First-principles data

potassium lutetium sulfide (KLuS2) (R-3m) (pressure: 1 GPa) was studied in r2SCAN meta-GGA (remark: without LO-TO splitting), where its top optical phonon equals 292 cm⁻¹. In experiments on KLuS2 (R-3m) at ambient pressure, the highest zone-centre phonon is 287 cm⁻¹ (single crystal, 300 K, Raman). In4PSb3 (Pmm2) was studied in DFT-LDA, where its volume equals 31.3 Å³ per atom. In4As3Sb (Amm2) (-1.5% biaxial strain in the (001) plane) was studied in PET-OMat-S (machine-learned potential), where its energy relative to the unstrained cell equals 2.755 meV/atom and its mean in-plane stress, positive in tension equals -0.954 GPa. Sn2ZrBa3O9 (Cmmm) was studied in r2SCAN meta-GGA, where its mean electron mass equals 0.33 electron masses. TaHf2ScO8 (I-4) was studied in r2SCAN meta-GGA, where its density equals 9.027 g/cm³, its mean distance to the nearest neighbour equals 1.997 Å, its lattice constant a equals 5.027 Å, its lattice constant c equals 10.35 Å and its mean distance from the Sc site to its 8 nearest neighbours equals 2.246 Å. Hf2CS MAX phase was studied in optB88-vdW, where its volume equals 14.9 Å³ per atom. Within DFT-LDA, a 2D sheet of Bi2SnTe4 is found to have a lowest optical phonon at the zone centre (negative if imaginary) of 28.93 cm⁻¹. Within r2SCAN meta-GGA, Al2SeS (R3m) (remark: doubtful: it includes the strain energy of another functional's geometry) is found to have an energy of formation of -0.92 eV per atom.